FrAsSe3 [P21]
functional: rMS-RPBEl
harmonic average of the effective mass of holes over crystal directions: 2.095 m₀

RhCu3Al6 [P3m1], Ga_Al (site 1 of 6), 1 in 18
functional: r2SCAN+SOC
substitutional energy: 0.26 eV

MgTi2Pd4Zn [R-3m], neutral Ti vacancy, 32-atom cell, from the pure elements
functional: r2SCAN
formation energy E_f: 1.87 eV

Zr3In [P63/mmc]
functional: PBEsol
atomic volume: 21.6 Å3/atom
measured: Zr3In (Pm-3m): volume = 22.18 Å³/atom (diffraction)

Ta5V5Ge6 [Amm2]
functional: PBEsol
density of electronic states g(E) within roughly 0.4 eV on either side of the Fermi level: 0.688 states/eV per atom

Pd6InSb [P-6m2], Ga_In, 1 in 6
functional: r2SCAN
lattice constant a: 5.666 Å
cell parameter along the c axis: 4.589 Å
mean dopant-site bond length (CN = 12): 2.784 Å
ΔV/V (per-atom volumes): -0.636 %

LaCo4B4 (001) surface [P42/n], 3.8 Å film
functional: r2SCAN
average nearest-neighbor distance: 1.971 Å
geometric slab thickness excluding atomic radii: 2.321 Å
shortest interatomic distance: 1.818 Å

Pu2Rh2In [P4/mbm]
functional: LDA
magnetization M: 1.95 Bohr magnetons per atom

LiBaBO3 [P21/c], Pb_Li, 1 in 4
functional: HSE06
remark: doubtful: a label or description may not fit the structure that was computed
mean dopant-site bond length (CN = 5): 2.591 Å

Cs2MgCl4 [I4/mmm]
functional: MS-PBEl
formation energy: -1.99 eV per atom

Ca2CoNi3As4 [P-4m2], neutral Co_As (site 1 of 3), 30-atom cell
functional: PBEsol+DMFT
highest long-lived on-site d-electron moment in the paramagnetic (PM) phase: 1.384 μB
largest instantaneous d-shell magnetic moment: 1.733 μB

Mg3Cd2Zn3O8 [Cm], neutral Zn vacancy (site 3 of 3), 32-atom cell
functional: LDA
total spin moment per cell: 0.000 μB
maximum local spin moment: 0.000 μB